Computed values

When a sheet of InGaSe2 is calculated with DFT-PBE, the average in-plane Young's modulus of the sheet is 53.45 N/m.
When Ca4Co13B4 (Cmmm) is calculated with DFT-PBE, the lattice constant a is 12.07 Å, the b lattice parameter is 12.18 Å and the c-axis length is 3.915 Å.
When the Sr-Tl compound SrTl (Pm-3m) is calculated with PBEsol+D3(BJ) (remark: without LO-TO splitting), the maximum zone-center phonon frequency (no LO-TO splitting) is 104 cm⁻¹.
We ran DFT-PBE on 1T-palladium ditelluride ((0001) biaxial strain, ε_∥ = +2%, ε_⊥ = 0) and found that its mean NN distance is 2.752 Å, its minimum first-shell distance around Pd is 2.752 Å and its maximum first-shell Pd–neighbour separation r_max is 2.752 Å.
When Ni4GeSi3 (R3) (biaxial ε_∥ = -1.5%, (0001) plane) is calculated with DFT-PBEsol (remark: doubtful), the density of states within about 0.2 eV of the Fermi energy is 0.349 states/eV per atom.
When the yttrium scandium aluminum nitride YSc2Al2N5 (R3m) is calculated with DFT-PBE, the calculated VBM–CBM gap is 0.38 eV.
We ran SevenNet-0 (machine-learned potential) on beta-silicon nitride (relaxed from P63) and found that its total-energy difference E − E_P63/m is 0.00 meV/atom.
We ran r2SCAN+rVV10 on the thallium telluride Tl2Te5 (I4/m) and found that its calculated VBM–CBM gap is 0.27 eV.
We ran DFT-PBEsol on PtFeCo3Ni3 (P4mm) (remark: doubtful) and found that its net spin moment is 1.28 μB/atom.
When β-iron monoboride (biaxial ε_∥ = -2.4%, (100) plane) is calculated with MACE-MPA-0 (machine-learned potential), the ΔE vs. the undeformed cell is 15.13 meV/atom and the mean biaxial stress (tension positive) is -13.42 GPa.
When a sheet of MnC2N2S2 is calculated with r2SCAN+rVV10, the largest atomic spin magnetic moment is 1.058 μ_B.
When a two-dimensional structure of GeSSe is calculated with DFT-PBE (remark: without LO-TO splitting), the maximum zone-center phonon frequency (no LO-TO splitting) is 351 cm⁻¹.
We ran MACE-MPA-0 (machine-learned potential) on the Fe-Ir-Sn compound FeIr2Sn3 (Cmmm) and found that its bulk modulus B_0 is 137 GPa.
We ran DFT-PBEsol on NbV4Mo (F-43m) (remark: doubtful) and found that its density of states within about 0.2 eV of the Fermi energy is 0.580 states/eV per atom.
When Zn3SSe2 (P3m1) (ε_[1-100] = +1%, uniaxial) is calculated with DFT-PBEsol, the calculated VBM–CBM gap is 1.28 eV.
We ran SevenNet-0 (machine-learned potential) on the hafnium aluminum carbide Hf3AlC (Pm-3m) and found that its formation energy per atom is -0.65 eV per atom.
When PdPtSbPb (P3m1) is calculated with DFT-PBEsol, the atomic volume is 21.0 Å3/atom.
We ran DFT-PBEsol on the strontium gallium aluminum germanide Sr2GaAl2Ge (Pmm2) (biaxial ε_∥ = +0.75%, (100) plane) and found that its atomic volume is 25.9 Å3/atom.
We ran SevenNet-0 (machine-learned potential) on YTaO4 (P21/c) and found that its lowest optical phonon frequency at Γ (imaginary shown as negative) is 50.68 cm⁻¹.
When VAsF (P3m1) is calculated with PBE+D3(BJ), the formation energy per atom is -1.10 eV per atom.
When Cs2PtCl6 (cesium hexachloroplatinate) (Fm-3m) (ε_[001] = +0.75%, uniaxial) is calculated with DFT-PBE, the lowest optical phonon frequency at Γ (imaginary shown as negative) is 41.27 cm⁻¹, the mean clamped-ion dielectric constant is 2.912, the isotropically averaged refractive index n(λ → ∞) is 1.706 and the signed birefringence (n_ε − n_ω) is 0.000. In experiments on Cs2PtCl6 (Fm-3m), the refractive index is 1.757 (on a powder).
We ran DFT (LDA) on In2PSb (P-4m2) and found that its modulus of rigidity (Hill average) is 26.54 GPa, its aggregate Young's modulus Y (VRH) is 68.82 GPa, its stiffness matrix element C11 is 97.84 GPa, its stiffness matrix element C12 is 27.21 GPa, its stiffness matrix element C13 is 44.09 GPa and its stiffness matrix element C33 is 81.06 GPa.
We ran r2SCANh on the copper manganese oxide CuMnO2 (P-1) (at 3 GPa) and found that its largest atomic spin magnetic moment is 3.743 μ_B. In the lab, CuMnO2 (triclinic, magnetically ordered, P-1) at ambient pressure shows an ordered moment of 3.05 μB (powder, for Mn, earlier neutron diffraction).
We ran MACE-MPA-0 (machine-learned potential) on Ga6PNAs3Sb (Cm) (biaxial ε_∥ = +0.5%, (010) plane) and found that its ΔE vs. the undeformed cell is 0.436 meV/atom and its mean biaxial stress (tension positive) is 0.622 GPa.